Calculated properties

* CuAu-ordered In₀.₅Ga₀.₅Sb (P4̄m2): PBE compression modulus 40 GPa
* tetragonal ordered Hf₀.₅Ti₀.₅C (P4/mmm): MACE-MPA-0 (machine-learned potential) c44 173.8 GPa, Poisson's ratio (Hill) 0.191, longitudinal wave velocity of the polycrystalline aggregate 7.457 km/s, polycrystalline transverse sound velocity 4.611 km/s, ΘD (elastic) 669.4 K
* B2 MgLa(110), 14.0 Å film: r2SCAN work function 3.28 eV
* Na2NbSbO6 (R3): PBE (remark: doubtful) electron effective mass m* 0.79 m_0
* 3C-gallium phosphide(110), 9.6 Å film: PBE0@PBE electron affinity χ 3.87 eV; vs experiment: electron affinity 3.45 eV (single crystal, (110) face, cleaved surface, approximate preliminary value, photoemission)
* 1T-titanium diselenide (P3̄m1): r2SCAN calculated band gap 0.00 eV; vs experiment: band gap 0.08 eV (1T, normal (undistorted) phase, single crystal, ARPES)
* tetragonal titanium gallium tin germanide Ti₂Ga₂SnGe (P4mm), substitutional Cd impurity at the Sn site, 1 in 4: PBEsol lattice parameter a 4.015 Å, c lattice constant 6.518 Å, doped-site bond distance d_avg, averaged over the 9 nearest neighbours 2.812 Å, relative change in mean atomic volume -0.763 %
* rhombohedral Si₄CGe₃ (R3m), substitutional Co impurity at the Si site (next to 1 C), 1 in 16: revTPSS density of states within about 0.4 eV of the Fermi energy 0.161 states/eV per atom
* rhombohedral CdMnSSe(112̄0) (R3m), 3.8 Å film: PBEsol (remark: not the ground state) net magnetization 1.25 μB/atom
* orthorhombic niobium molybdenum germanide NbMoGe₄ (Pmc2₁), neutral Mo monovacancy, 24-atom cell, from the pure elements: PBEsol defect formation enthalpy ΔHf 2.52 eV
* tetragonal germanium dioxide(100), 4.4 Å film: PBE+D3(BJ) calculated minimum vertical band gap 2.850 eV; vs experiment: bulk GeO2 (rutile, P42/mnm): optical gap 5.35 eV (direct-allowed transition)
* cadmium chromium selenide spinel, neutral Cd monovacancy, 28-atom cell: HSE06 calculated largest energy gap near the Fermi level 0.897 eV, calculated HOMO-LUMO gap 0.000 eV, total magnetic moment per cell 22 μB, highest spin moment of any atom 3.210 μB; vs experiment: undoped CdCr2Se4 (Fd-3m): band gap 1.3 eV (300 K)
* hexagonal LuAl₃ intermetallic (P6₃/mmc), (0001) face, 6.9 Å film: PBEsol work function 3.87 eV
* NbMoSSe3 (P3m1), P substituting for S, 1 in 4: PBE density of states within about 0.4 eV of the Fermi energy 0.355 states/eV per atom
* GeSi3 (R-3): GFN1-xTB (tight binding) atomic volume 20.8 Å^3/atom
* trigonal indium gallium aluminum antimonide InGaAlSb₃(112̄0) (P3m1), 6.7 Å film: PBEsol ionization potential (IP) 4.75 eV
* monoclinic ordered Sc₀.₆Ga₀.₄N (C2/m): PBE atomic volume 10.9 Å^3/atom
* cubic Y₄P₃N (Pm3̄m): PET-OMat-S (machine-learned potential) formation energy -1.48 eV/atom
* monoclinic magnesium metavanadate (MgV₂O₆) (C2/m), (110) face, 6.4 Å film: LDA ionization potential (IP) 7.75 eV
* trigonal NbMoSe₂Te₂ (P3m1), substitutional vanadium impurity at the Mo site, 1 in 4: rev-vdW-DF2 lattice parameter a 3.499 Å, c lattice constant 13.39 Å, doped-site bond distance d_avg, averaged over the 6 nearest neighbours 2.609 Å, relative change in mean atomic volume -0.170 %
* hexagonal WMoS₂Te₂ (P6̄m2), neutral S monovacancy, 24-atom cell: PBE (remark: doubtful) total magnetic moment per cell 0.248 μB, highest spin moment of any atom 0.062 μB
* ZnAl4HfN6 (Cm): PBEsol one-third of the trace of the high-frequency dielectric tensor 5.391
* tetragonal WSi2 (I4/mmm): PBE formation energy -0.34 eV/atom; vs experiment: formation enthalpy -92 kJ/mol (MoSi2-type, C11b, 298 K)
* hexagonal ordered CrAs₀.₅Sb₀.₅ (P6̄m2): BLYP density of states within about 0.2 eV of the Fermi energy 0.619 states/eV per atom, average Fermi velocity 4.092 10⁵ m/s, spin polarization around the Fermi energy 35.98 %, highest spin moment of any atom 2.779 μB
* Al5InP5As (R3): PBE+D3(BJ) hole effective mass (harmonic mean over directions) 0.419 m_0
* tetragonal potassium lithium titanium nitride KLiTiN₂ (P4̄m2): PBE lattice parameter a 3.557 Å, c lattice constant 6.119 Å, crystal density 2.614 g/cm^3, mean nearest-neighbor separation 2.146 Å, average distance from Ti to its 4 nearest neighbors 1.975 Å
* L10 NiPt(110), 5.7 Å film: PBEsol mean nearest-neighbor separation 2.559 Å, distance between the top and bottom atomic planes of the slab 3.714 Å, minimum nearest-neighbour distance 2.542 Å
* wurtzite GaN (P63mc), (10-10) surface, 11.2 Å film: HSE06@PBE electron affinity χ 3.89 eV; vs experiment: electron affinity 4.06 eV ((10-10) face, scanning tunnelling spectroscopy in vacuum)
* orthorhombic Co₂Cu₂Al intermetallic (Imm2), (110) face, 6.2 Å film: r2SCAN density of states within about 0.2 eV of the Fermi energy 0.562 states/eV per atom, spin polarization around the Fermi energy -46.93 %, highest spin moment of any atom 1.885 μB
* rhombohedral InGaSbAs(112̄0) (R3m), 6.5 Å film: PBE+D3(BJ) (remark: doubtful: it includes the strain energy of another functional's geometry) γ_surf 0.68 J m-2
* monoclinic zirconium tungsten titanium selenide Zr₂WTiSe₈ (C2/m), two-dimensional crystal, 1 layer: LDA (remark: doubtful) density of states within about 0.2 eV of the Fermi energy 0.512 states/eV per atom
* GeSb₂Se₂Te₂, neutral Ge monovacancy in a sheet, 28-atom cell, from the pure elements: MACE-MPA-0 (machine-learned potential) (remark: doubtful: it includes the strain energy of another functional's geometry) defect formation enthalpy ΔHf 0.70 eV